Crystal, Space group, System, observed, Theory, Remark, Result
Zn2HgCdTe4, Pm, -, -, hybrid DFT (HSE06), -, lattice constant a 7.395 Å; b 4.479 Å; c 7.753 Å; crystallographic density Dx 6.171 g/cm3; average distance from each atom to its closest neighbor 2.711 Å; lattice parameter β (conventional cell) 90.00 deg
NiCo2Mo, I-4m2, -, -, DFT (r2SCAN), -, electronic density of states near the Fermi level (within about 0.2 eV) 0.678 states/eV per atom; average vF 2.938 10⁵ m/s; spin polarization near the Fermi level 19.30 %; largest local spin magnetic moment μ_spin 1.532 μB
SnAg2SiTe4, P1, +4.5% [010] uniaxial strain, -, DFT (PBEsol), -, energy difference ΔE with respect to the unstrained lattice 2.565 meV atom⁻¹; uniaxial tensile stress (negative in compression) 0.528 GPa
Cs3RbOI2, Immm, "+2% biaxial strain in the (001) plane, other dimensions held", -, DFT (LDA), -, calculated band gap 0.80 eV
Sr2HFBr2, P-4m2, at the lattice parameters of Ba2HFBr2, -, DFT (PBEsol), -, calculated minimum direct energy gap 3.912 eV
H4NiO2Br2, C2/m, -, -, M08-SO, -, net magnetic moment μ 0.22 μB per atom
CoIrAgCu, Pmm2, -, -, DFT (PBEsol), -, calculated band gap 0.00 eV
RhCrV2Ta2, P-1, -, -, PET-OMat-S (machine-learned potential), -, volume per atom 14.9 Å3/atom
Cu5Ni2, R-3m, -, -, DFT (PBEsol), -, crystallographic density Dx 9.352 g/cm3; average distance from each atom to its closest neighbor 2.476 Å; lattice constant a 2.495 Å; c 42.98 Å; mean Ni-site bond distance (CN = 12) 2.479 Å
CClN, Imm2, -, CClN (Pmmn): volume = 21.63 Å³/atom (diffraction), HSE06+D3, -, volume per atom 23.0 Å3/atom
tungsten telluride, P-6m2, "-1.5% biaxial strain in (0001), no Poisson relaxation", -, r2SCAN+rVV10, -, effective mass of electrons 0.43 m0
Ti2WS4Se2, P-6m2, -, -, rev-vdW-DF2, -, electronic density of states near the Fermi level (within about 0.2 eV) 0.412 states/eV per atom
MgCr5S8, F-43m, -, -, DFT (PBEsol), -, volume per atom 17.8 Å3/atom
SnHf4S3Se7, P3m1, -, -, HSE06+D3, -, calculated band gap 0.97 eV
Al4CuYGe2, R-3m, -, -, hybrid DFT (HSE06), -, calculated band gap 0.00 eV
SnCu2Se2Te, Imm2, -, -, MACE-MPA-0 (machine-learned potential), -, enthalpy of formation -0.25 eV/atom
Ti2NbCo6Ni3, R3m, -0.5% biaxial strain in the (11-20) plane, -, DFT (r2SCAN), -, lattice strain perpendicular to the (11-20) planes 0.392 %
Ti2VTaSe8, P-1, -, -, HISS, -, largest local spin magnetic moment μ_spin 1.900 μB
RbMg4Sb3, P4/mmm, -, -, hybrid DFT (HSE06), -, calculated minimum direct energy gap 1.619 eV; hole effective mass (harmonic mean over directions) 0.537 m0
Mg4SnTe4Se, Cm, -, -, TASK, -, calculated minimum direct energy gap 2.561 eV
β-zirconium, -, -, volume = 23.72 Å³/atom (diffraction), PET-OMat-S (machine-learned potential), -, volume per atom 22.8 Å3/atom
W8Ta2Hf, C2/m, +1.5% [001] uniaxial strain, -, DFT (PBEsol), -, electronic density of states near the Fermi level (within about 0.4 eV) 0.509 states/eV per atom; energy difference ΔE with respect to the unstrained lattice 3.083 meV atom⁻¹; uniaxial tensile stress (negative in compression) 4.130 GPa
CdTi2Br4, C2/m, -, -, DFT (PBEsol), -, b 3.339 Å; c 6.102 Å; crystallographic density Dx 4.558 g/cm3; average distance from each atom to its closest neighbor 2.681 Å; lattice parameter β (conventional cell) 92.39 deg
silver(II) sulfate, I-4, -, -, MACE-MPA-0 (machine-learned potential), doubtful: it relaxed to a cell whose proportions differ from the given one's by over 8%, enthalpy of formation -1.08 eV/atom